First-principles data

ordered GeS0.5Se0.5 (space group Pmc21, #26), freestanding sheet, 1-layer / HSE06@PBE / calculated lowest direct band-gap energy E_dir: 1.927 eV; vs experiment: bulk GeS0.5Se0.5 (alloy, Pnma): smallest direct gap = 1.38 eV (polarised absorption and photoreflectance)
ordered InTe0.5Se0.5 (space group R3m, #160), freestanding sheet, 1-layer / HSE06@PBE / calculated lowest direct band-gap energy E_dir: 1.786 eV
AlGa2As3 (space group P3m1, #156) / LDA / calculated lowest direct band-gap energy E_dir: 0.370 eV
ordered Hf0.5Ti0.5O2 (space group C2, #5) / PBEsol / calculated lowest direct band-gap energy E_dir: 2.761 eV
ordered Sn0.5Si0.5O2(100) (space group P-421m, #113), 9.1 Å slab / LAK / calculated lowest direct band-gap energy E_dir: 2.820 eV
Ge3C (space group P3m1), (11-20) surface, 3.6 Å film / PBEsol / calculated lowest direct band-gap energy E_dir: 0.447 eV
wurtzite AlN(11-20) (space group P63mc, #186), 6.3 Å slab / HSE06 / calculated lowest direct band-gap energy E_dir: 3.963 eV; vs experiment: bulk AlN (wurtzite, P63mc): band gap = 6.2 eV (300 K, direct)
ordered WS1.5Se0.5 (space group Cm, #8), freestanding sheet, 2 layers thick / HSE06@PBE / calculated lowest direct band-gap energy E_dir: 1.927 eV